Calculated properties

r2SCAN gives Mn<sub>3</sub>Cu<sub>3</sub>SbAs<sub>2</sub> (space group P-62m) an average volume per atom of 16.2 Å3/atom.
PBE predicts that magnesium fluoride (MgF<sub>2</sub>) (space group R-3m) (without spin polarization) has an average volume per atom of 13.2 Å3/atom. Measurements on MgF2 (P42/mnm) find a volume of 10.88 Å³/atom (diffraction).
r2SCAN gives MnHfS2 (space group P63/mmc) an average volume per atom of 16.9 Å3/atom.
r2SCAN+rVV10 gives NaBeN (space group P4<sub>2</sub>/mmc) an average volume per atom of 12.1 Å3/atom.
PBE predicts that half-Heusler ZrPdPb (space group F-43m) has an average volume per atom of 22.7 Å3/atom.
PBE predicts that strontium sulfate (SrSO<sub>4</sub>) (space group I4<sub>1</sub>/amd) has an average volume per atom of 14.6 Å3/atom. Experimentally, SrSO4 (Pnma) has a volume of 12.83 Å³/atom (diffraction).
r2SCANh predicts that chalcopyrite copper gallium diselenide (space group I-42d) has an average volume per atom of 21.8 Å3/atom. Measurements on it find a volume of 21.76 Å³/atom (293 K, diffraction).
r2SCAN predicts that VAlB<sub>3</sub> (space group Cmcm) has an average volume per atom of 8.6 Å3/atom.